HSE06 predicts that IrPt₃Sn₈ (Pm3̄m) has an average volume per atom of 22.0 A^3/atom.
r2SCAN predicts that Ti₄Al (I4/m) has an average volume per atom of 16.8 A^3/atom.
In experiments on Y2S3 (P21/m), the volume is 23.57 Å³/atom (293 K, diffraction). PET-OMat-S (machine-learned potential) gives Y2S3 (C2/c) an average volume per atom of 25.9 A^3/atom.
When LiBaBO3 (P21/c) is measured, the volume is 12.51 Å³/atom (diffraction). r2SCAN predicts that LiBaBO₃ (C2/m) has an average volume per atom of 12.4 A^3/atom.
PBEsol predicts that Ga₅N₃O₃ (Pmm2) has an average volume per atom of 12.3 A^3/atom.
SevenNet-l3i5 (machine-learned potential) predicts that CuAg₂SnTe₄ (I4̄2m) has an average volume per atom of 32.0 A^3/atom.
r2SCAN+D3(BJ) predicts that Ca₂GeI₆ (R3̄m) has an average volume per atom of 38.9 A^3/atom.
Experimentally, unstrained CuAlCOCl4 (P-1) has a volume of 24.41 Å³/atom (298 K, diffraction). r2SCAN+D3(BJ) gives CuAlCOCl4 (P-1) (-0.5% uniaxial strain along [100]) an average volume per atom of 22.9 A^3/atom.
HSEsol predicts that Y₂AuAg (Amm2) has an average volume per atom of 23.6 A^3/atom.
r2SCAN gives AuAlTe₂ (I4̄2d) an average volume per atom of 30.0 A^3/atom.
optB88-vdW gives ScAlN₂ (R3̄m) an average volume per atom of 9.9 A^3/atom.
SevenNet-l3i5 (machine-learned potential) gives SrRu₂O₆ (P3̄1m) an average volume per atom of 14.1 A^3/atom.
r2SCAN+rVV10 predicts that Nb₂FePtSn₂ (I4̄2d) (+3% biaxial strain in the (100) plane) has an average volume per atom of 19.4 A^3/atom.
HSE06 gives MgZn2SeTe2 (I-4m2) an average volume per atom of 28.4 A^3/atom.
In the lab, CoB (Pnma) shows a volume of 7.86 Å³/atom (diffraction). r2SCAN+rVV10 gives CoB (Cmcm) an average volume per atom of 7.6 A^3/atom.
PBEsol predicts that MgY₂SiO₆ (I4/m) has an average volume per atom of 10.1 A^3/atom.
PBEsol predicts that Mg₆SiO₈ (Fm3̄m) has an average volume per atom of 9.6 A^3/atom.
HSE06 predicts that Sc₂CoPd (P4/mmm) has an average volume per atom of 17.2 A^3/atom.
PBEsol gives CaPb₃F₈ (Pm3̄m) an average volume per atom of 16.1 A^3/atom.
PBEsol predicts that Sc3GaO (Pm-3m) has an average volume per atom of 16.0 A^3/atom.
PET-OMAD-S (machine-learned potential) predicts that Zn3S2Te (Imm2) has an average volume per atom of 21.8 A^3/atom.
rVV10 predicts that SnH₄ (C2/c) (at 3 GPa) has an average volume per atom of 11.5 A^3/atom.
PBEsol predicts that WSe3 (Im-3) has an average volume per atom of 21.7 A^3/atom.
In experiments on HfSi (Pnma), the volume is 16.97 Å³/atom (diffraction). LDA predicts that FeB-type HfSi (Pnma) has an average volume per atom of 16.3 A^3/atom.
HSEsol predicts that MgLa₂ (Cmcm) has an average volume per atom of 33.1 A^3/atom.
OFR2 predicts that SrAu₂GaSn (Imm2) has an average volume per atom of 22.5 A^3/atom.
LDA predicts that MgCdSi₂P₄ (I4̄) has an average volume per atom of 20.6 A^3/atom.
LDA predicts that InGaAl3Sb5 (Imm2) has an average volume per atom of 29.2 A^3/atom.
In experiments on Si (Ia-3) at ambient pressure, the volume is 18.26 Å³/atom (diffraction). modified Tersoff (force field) gives Si (Ia3̄) (at 2 GPa) an average volume per atom of 17.8 A^3/atom.
TM predicts that CrB-type ScSi has an average volume per atom of 17.7 A^3/atom.
SG4 gives TaAlB (Cmcm) an average volume per atom of 12.4 A^3/atom.
LDA gives Ba₂AlBiO₆ (Fm3̄m) an average volume per atom of 13.0 A^3/atom.